CaCu2O4 in I41/a
functional: HSE06 hybrid DFT
theoretical band gap: 2.27 eV

Li2Sr2Zn in C2/c, No. 15
functional: r²SCAN+rVV10
theoretical band gap: 0.00 eV

LaCoN3 in P21/c, No. 14
functional: HSE06 hybrid DFT
theoretical band gap: 0.96 eV

Sc6Ni2Si in P-62m, No. 189
functional: r2SCAN meta-GGA
theoretical band gap: 0.00 eV

Ca9Sn3O2 in P-3m1, No. 164
functional: HSE06 hybrid DFT
theoretical band gap: 0.53 eV

TaVSi4 in P2
functional: r2SCAN meta-GGA
theoretical band gap: 0.00 eV

BeGeP2 in I-42d
functional: HSE06 hybrid DFT
theoretical band gap: 1.61 eV

CaCu3Ge2 in C2/m, No. 12
functional: r2SCAN meta-GGA
theoretical band gap: 0.00 eV

LaVN3 in C2/m, No. 12
functional: DD-r²SCANH with spin-orbit coupling
theoretical band gap: 0.53 eV

NaCo2(SeO4)2(OH)·H2O in Cm
functional: r²SCAN+U
theoretical band gap: 3.03 eV

CuPN2 in I-42d
functional: HSE06 hybrid DFT
theoretical band gap: 3.29 eV

Al2Mo3O12 in R-3c, No. 167
functional: HSE06 hybrid DFT
theoretical band gap: 5.22 eV

Sn2Te3 in R-3m, No. 166
functional: HSE06+D3
theoretical band gap: 0.00 eV

Bi3ScS6 in R-3, No. 148
functional: HSE06 hybrid DFT
theoretical band gap: 2.57 eV

CsTe2O6 in R-3m, No. 166
functional: HSE06 hybrid DFT
theoretical band gap: 1.76 eV
experiment: band gap = 1.36 eV (powder, diffuse reflectance)

Rb2HfS3 in Pnma
functional: HSE06 hybrid DFT
theoretical band gap: 2.90 eV

BaIn2I6 in R3, No. 146
functional: r²SCAN+rVV10
theoretical band gap: 2.60 eV

Bi12TiO20 in I23
functional: DD-RSH-CAM with spin-orbit coupling
theoretical band gap: 3.78 eV
experiment: band gap = 3.1 eV (sillenite, single crystal)

CaCu2O2 in I41/amd, No. 141
functional: HSE06 hybrid DFT
theoretical band gap: 2.75 eV

Na2ReBr6 in R-3, No. 148
functional: HSE06 hybrid DFT
theoretical band gap: 2.77 eV

Zr2PtAl3 in R-3m, No. 166
functional: r2SCAN meta-GGA
theoretical band gap: 0.00 eV

Sr2Sn in Pnma
functional: HSE06 hybrid DFT
theoretical band gap: 0.53 eV

SrMg3SiN4 in Cm, No. 8
functional: HSE06 hybrid DFT
theoretical band gap: 3.07 eV
experiment: SrMg3SiN4 (I41/a): band gap = 3.9 eV (approximate)

RaSiO3 in R-3m, No. 166
functional: HSE06 hybrid DFT
theoretical band gap: 4.62 eV